DFT results

Se2SnTe2Ti [Pm, No. 6], atomically thin sheet, layer count 2 | rev-vdW-DF2 (remark: doubtful) | work function: 5.4 eV
Al2Cu, (110) film, about 12 Å thick, with Pt for the outermost Al | revPBE | work function: 4.6 eV
FeS [P4/nmm], sheet, 1 layer | PBE+D3(BJ) | work function: 4.8 eV
Sn2W(0001) [P6222, No. 180], thickness t = 15.0 Å | DFT-PBEsol | work function: 4.3 eV
tetragonal As2BaFe2(101) [I4/mmm, No. 139], thickness t = 11.2 Å | DFT-PBEsol (remark: doubtful) | work function: 4.2 eV; vs experiment: As2BaFe2 (122-type iron arsenide, I4/mmm): work function 1.8 eV ((001) face, photoemission spectroscopy)
Hg2Na, film with its surfaces parallel to the (10-10) planes, ≈14-Å-thick layer | DFT-PBEsol | work function: 3.9 eV
1T-Cl2Fe, atomically thin sheet, layer count 4 | DFT (LDA) | work function: 5.3 eV
AlCuNi(11-20) [P3m1, No. 156], thickness t = 4.0 Å | DFT-r2SCAN | work function: 4.5 eV